[OFR2] MgNi2AsO6 in R3, No. 146, Si substitutional on As, site fraction 1/4 (remark: doubtful: it includes the strain energy of another functional's geometry): substitution energy = -3.86 eV
[EAM (force field)] W3Ag in Immm, No. 71 (remark: doubtful: it relaxed to a cell whose proportions differ from the given one's by over 8%): volume = 16.6 Å³/atom
[HSE06 hybrid DFT] Rb2MnF5 in P4/mmm, Mg substituting for Mn, 1 in 4: theoretical gap between filled and empty levels = 2.335 eV, net spin moment of the cell = 3 μB, largest spin moment on one atom = 3.470 μB
[r2SCAN meta-GGA] RaCrS2, (001) slab, around 9 Å in thickness, indices relative to the ordered structure's axes, outermost S exchanged for Te: work function = 4.55 eV
[mBEEF] Y3AuAl3Si2 in P-62m, (10-10) surface, 17.9 Å film (remark: doubtful: it includes the strain energy of another functional's geometry): surface energy = 1.00 J/m2
[DFT (PBEsol)] cubic hafnium(IV) nitride, Te substitutional on Hf, site fraction 1/24: theoretical widest gap near the Fermi level = 1.135 eV, theoretical gap between filled and empty levels = 1.135 eV; vs experiment: undoped Hf3N4 (I-43d): band gap = 2.05 eV (soft X-ray absorption and emission spectroscopy)
[r2SCAN meta-GGA] B2 PdIn, As substitutional on In, site fraction 1/16: lattice constant a = 3.266 Å, mean distance from the doped site to its 8 nearest neighbours = 2.843 Å, change in volume per atom = -0.040 %
[HSE06 hybrid DFT] In2B2PAs3(010) surface in Cm, No. 8, 9.3 Å thick film: theoretical band gap = 0.86 eV
[vdW-DF] NaZnSeH in R-3m, No. 166, neutral Se monovacancy, 32-site supercell: theoretical widest gap near the Fermi level = 0.966 eV, theoretical gap between filled and empty levels = 0.966 eV
[N12] SmCuO2 in R-3m: volume = 16.4 Å³/atom; vs experiment: volume = 16.51 Å³/atom (diffraction)
[r2SCAN meta-GGA] V2SnPtS7Te in Cm, No. 8: mean distance from Sn to its 6 nearest neighbours = 2.632 Å, mean distance from V to its 6 nearest neighbours = 2.459 Å
[EV93] CsYbS2 in R-3m, No. 166 (remark: 4f levels left out): theoretical widest gap near the Fermi level = 2.655 eV, theoretical gap between filled and empty levels = 2.655 eV
[r2SCAN+SOC] Ba3Zn4Ge2 in C2/m, neutral B interstitial, 27-atom cell: density of states within about 0.4 eV of the Fermi level = 0.498 states/eV per atom
[DD-r2SCANH] LaAgCdP2 in P3m1, No. 156, Co substitutional on Ag, site fraction 1/9: theoretical widest gap near the Fermi level = 1.290 eV, theoretical gap between filled and empty levels = 1.290 eV, net spin moment of the cell = 2 μB, largest spin moment on one atom = 1.911 μB
[r2SCAN meta-GGA] ordered AlP0.25As0.25Sb0.5 in I-4, No. 82, neutral Sb monovacancy (site 2 of 2), vs. pure elements, 40 atoms/cell: defect formation energy = 4.16 eV
[r2SCAN+D3(BJ)+SOC] LiAuP2 in C2/m, Sb substituting for P, 5% Sb: theoretical widest gap near the Fermi level = 0.412 eV, theoretical gap between filled and empty levels = 0.412 eV
[HSE06 hybrid DFT] HfSn3O8 in Cm, No. 8: theoretical widest gap near the Fermi level = 4.089 eV, theoretical gap between filled and empty levels = 4.089 eV
[MS1] Ta6Nb in R-3, neutral Nb-on-Ta antisite, 35-atom cell: density of states within about 0.4 eV of the Fermi level = 1.354 states/eV per atom
[DFT (PBEsol)] Pt2B in Pnnm, (010) surface, 8.4 Å film: work function = 5.13 eV
[r2SCAN meta-GGA] CeH2P2O6, Ta substitutional on Ce in a sheet, site fraction 1/4: theoretical widest gap near the Fermi level = 1.837 eV, theoretical gap between filled and empty levels = 0.000 eV
[r2SCAN+rVV10] Hf2PtS6 in P-3m1, No. 164, neutral Hf on the Pt site, vs. pure elements, 36 atoms/cell (remark: doubtful: it includes the strain energy of another functional's geometry): defect formation energy = -3.20 eV
[DFT (PBEsol)] WNi2(10-10) surface in P6/mmm, No. 191, 14.0 Å thick film: density of states within about 0.2 eV of the Fermi level = 0.840 states/eV per atom
[DFT (PBEsol)] Sr3PtSn3 in P-1, Al substituting for Sn (next to 1 Pt and 1 Sn), 1 in 12: substitution energy = 0.96 eV
[HSE06 hybrid DFT] Zr2InC in R-3m, No. 166, Ag substitutional on In, site fraction 1/7: substitution energy = 1.10 eV